At the GGA-PBEsol level, PbSnSSe in R3m (under 2 GPa) shows a change in cell volume of -3.201 %. According to PET-OMAD-S (machine-learned potential), In3GaP4 in P-43m has an average volume per atom of 24 Å³/atom. At the GGA-PBEsol level, Ru$_{2}$CoNiSi$_{8}$ in Cm (uniaxial [001] strain of -3%) shows a calculated band gap E$_{g}$ of 0.0 eV. At the LDA level, Sn$_{2}$Hg$_{6}$Se$_{5}$Te$_{3}$ in Pm shows a density of states N(E) averaged over approximately E$_{F}$ ± 0.4 eV of 0.339 states/eV per atom. At the RPBE level, 4H-germanium (+2.4% (0001) biaxial strain) shows an average in-plane stress (tensile positive) of 2.917 GPa. At the GLLB-SC level, ordered WS$_{1.75}$Se$_{0.25}$ in P3m1 shows an electron effective mass of 0.57 m0. According to GGA-PBEsol, WAl$_{4}$ in I4/m (+2.4% (100) biaxial strain) (remark: doubtful: the cells may differ in a second way, such as a distortion that only some of them made, so their differences needn't come from the stated change) has a density of states N(E) averaged over approximately E$_{F}$ ± 0.2 eV of 0.368 states/eV per atom. According to GGA-PBEsol, cobalt metal in Fm$\bar{3}$m has a bulk modulus B$_{0}$ of 244 GPa. In the lab, it shows a bulk modulus of 187 GPa (fcc). At the rigid-ion Morse (force field) level, ordered Sn$_{0.5}$Si$_{0.5}$O$_{2}$ in Cmmm shows a bulk modulus B$_{0}$ of 259 GPa. According to GGA-PBE, OsRuAs$_{4}$ in P2/m (remark: doubtful) has a hole effective mass (harmonic mean over directions) of 0.847 m0. At the PET-MAD-S 1.6 (machine-learned potential) level, B2 MgTl in Pm$\bar{3}$m (remark: without LO-TO splitting) shows a highest-frequency Γ mode without LO–TO splitting of 147 cm-1. According to GGA-PBE, Zr2MnGeSi3 in Cmcm has a largest local spin magnetic moment μ$_{spin}$ of 2.260 μ_B. According to SevenNet-0 (machine-learned potential), MgAlCH in P4/mmm (-0.75% uniaxial strain along [110]) (remark: doubtful: it relaxed to a cell whose proportions differ from the given one's by over 8%) has a strain energy E$_{s}$ of 0.507 meV atom⁻¹ and a uniaxial stress (tension positive) of -2.283 GPa. According to PBE+D3(BJ), Li$_{2}$FCl in P4/mmm has a calculated band gap E$_{g}$ of 6.7 eV. At the Stillinger-Weber (force field) level, ordered Hg$_{0.8}$Zn$_{0.2}$Se in R3m (-0.5% (0001) biaxial strain) shows a strain energy E$_{s}$ of 0.414 meV atom⁻¹ and an average in-plane stress (tensile positive) of -0.490 GPa. According to GGA-PBEsol, Pb$_{6}$SSe$_{3}$Te$_{2}$ in P3m1 has a VRH shear modulus G of 28.91 GPa, a Young's modulus (Voigt–Reuss–Hill average) of 73.02 GPa, a Poisson's ratio (Hill) of 0.263, a longitudinal wave speed c$_{L}$ in a polycrystal of 3.293 km s⁻¹ and a polycrystalline transverse sound velocity of 1.868 km s⁻¹. At the PBE+U level, stannite Cu2MnSnS4 in I-42m shows a magnetization M of 0.6 μB/atom. Experiment gives it a saturation moment per atom of 0.5875 μB (in a saturating field, 1.4 K, vibrating-sample magnetometry). According to PBE+D3(BJ), Cd2Mg6S5Se3 in P3m1 (+3% biaxial strain in the (0001) plane) has a hole effective mass (harmonic mean over directions) of 0.467 m0. At the PET-OMat-S (machine-learned potential) level, Y$_{3}$C$_{2}$Br in P$\bar{3}$m1 (-1.5% (0001) biaxial strain) shows a frequency of the lowest Γ-point optical mode (negative values denote imaginary frequencies) of 63.62 cm-1. According to PET-MAD-S 1.6 (machine-learned potential), RuCu$_{3}$Al$_{8}$ in C222 (+2% (010) biaxial strain) has an average volume per atom of 15 Å³/atom. According to LDA, 2H-YCuO$_{2}$ (under 3 GPa) has an electron effective mass of 0.71 m0. At the r²SCAN level, NaAg$_{2}$ in Fd$\bar{3}$m (remark: without LO-TO splitting) shows a highest-frequency Γ mode without LO–TO splitting of 214 cm-1. According to r²SCAN, La$_{2}$NiSiO$_{6}$ in P4/mmm (remark: not the ground state) has a density of states N(E) averaged over approximately E$_{F}$ ± 0.2 eV of 0.121 states/eV per atom, a spin polarization near the Fermi level of -69.44 % and a largest local spin magnetic moment μ$_{spin}$ of 1.489 μ_B. At the GGA-PBE level, TaNbO$_{5}$ in Cm shows an average volume per atom of 14 Å³/atom. At the PBE0@PBE level, HfSn3S8 in R-3m (+1% biaxial strain in the (0001) plane) shows a calculated minimum direct energy gap of 2.274 eV. According to GGA-PBEsol, an atomically thin sheet of ordered InSe$_{0.5}$S$_{0.5}$ (remark: without LO-TO splitting) has a highest-frequency Γ mode without LO–TO splitting of 274 cm-1. According to GGA-PBEsol, K$_{2}$CdZnP$_{2}$ in P$\bar{6}$m2 has an average volume per atom of 26 Å³/atom. At the r²SCAN level, SrCaTiSnO$_{6}$ in Pmm2 (remark: without LO-TO splitting) shows a highest-frequency Γ mode without LO–TO splitting of 824 cm-1. At the r²SCAN level, hcp tantalum metal in P6$_{3}$/mmc shows a density of states N(E) averaged over approximately E$_{F}$ ± 0.2 eV of 1.205 states/eV per atom. According to GGA-PBEsol, Pb$_{2}$SnNbO$_{6}$ in P4/mmm has a volumetric mass density of 8.857 g/cc, an average nearest-neighbor distance ⟨d$_{NN}$⟩ of 2.182 angstrom, a lattice parameter a of 4.077 angstrom, a c lattice constant of 8.144 angstrom and a mean bond length between the Sn site and its 6 nearest neighbours of 2.059 angstrom. According to PBE+U, Cs$_{5}$Mn$_{2}$FeO$_{6}$ in I$\bar{4}$2d has a magnetization M of 0.4 μB/atom. At the r²SCAN level, SiC in P-6m2 shows an average volume per atom of 9 Å³/atom. Experimentally, SiC (24-layer polytype, R3m) has a volume of 10.37 Å³/atom (diffraction).